First-principles data

compound; symmetry; method; remark; highest-frequency Γ mode without LO–TO splitting [1/cm]; experimental value
aluminum antimonide (AlSb); P42/mnm; DFT-PBEsol; without LO-TO splitting; 328; AlSb (F-43m): highest zone-centre phonon = 319 cm⁻¹ (infrared reststrahlen reflectivity)
BeZn3Te4; P-43m; DFT-PBEsol; without LO-TO splitting; 429; -